Within r2SCAN, Sc5S7 in C2/m is found to have a V/N of 19.3 A^3/atom.

NiAuGa4 in P4/mmm was studied in r2SCAN, where its V/N equals 16.7 A^3/atom.

Within r2SCAN+U, Ti₃Gd₂Na₂O₁₀ in No. 139 is found to have a V/N of 12.1 A^3/atom.

Within r2SCAN, CuLi₂Sb in No. 216 is found to have a V/N of 15.6 A^3/atom.

Within HSE06, Sn₃La₆N₂ in No. 139 is found to have a V/N of 29.8 A^3/atom.

Zr₃Sb in No. 82 was studied in r2SCAN, where its V/N equals 23.2 A^3/atom.

NiKSbO₄ in No. 5 was studied in r2SCAN+U, where its V/N equals 14.7 A^3/atom.

Within r2SCAN, Pt₃CeSi in No. 99 is found to have a V/N of 18.4 A^3/atom.

Within PBEsol, HfAu in Pm-3m is found to have a V/N of 18.9 A^3/atom.

Within r2SCAN, Gd₂BaSe₄ in No. 62 is found to have a V/N of 29.8 A^3/atom.

Within r2SCAN, GaVTiN in No. 186 (spin-paired calculation) is found to have a V/N of 12.2 A^3/atom.

Within r2SCAN, pyrochlore neodymium dititanate is found to have a V/N of 12.5 A^3/atom. Experimentally, Nd2Ti2O7 (P21) has a volume of 12.25 Å³/atom (diffraction).

NaPt3Ga2 in P6/mmm was studied in r2SCAN, where its V/N equals 17.6 A^3/atom.

Within r2SCAN+rVV10, La₇Se₈ in No. 225 is found to have a V/N of 29.8 A^3/atom.

Within vdW-DF-cx, alpha-quicksilver is found to have a V/N of 24.2 A^3/atom. In experiments on it, the volume is 23.35 Å³/atom (diffraction).

MoHfC₂ in No. 194 was studied in r2SCAN, where its V/N equals 11.2 A^3/atom.

Pd₃Nb₁₃ in No. 38 was studied in r2SCAN, where its V/N equals 17.4 A^3/atom.

Within r2SCAN+rVV10, SrIr2P2 in P3221 is found to have a V/N of 18.4 A^3/atom.

La2Pd6Sb in C2/m was studied in r2SCAN, where its V/N equals 20.1 A^3/atom.

TiCrLaCaO₆ in No. 4 was studied in r2SCAN+U, where its V/N equals 11.5 A^3/atom.

CoP2O6 in C2/c was studied in r2SCAN+U, where its V/N equals 11.9 A^3/atom. As measured, CoP2O6 (C2/c) has a volume of 11.84 Å³/atom (diffraction).

VTiCrS₄ in No. 8 was studied in r2SCAN, where its V/N equals 17.1 A^3/atom.

CuAs₂O₆ in No. 12 was studied in r2SCAN+U, where its V/N equals 9.9 A^3/atom.

Zr₄Sr₃BaO₁₂ in No. 123 was studied in r2SCANh, where its V/N equals 14.3 A^3/atom.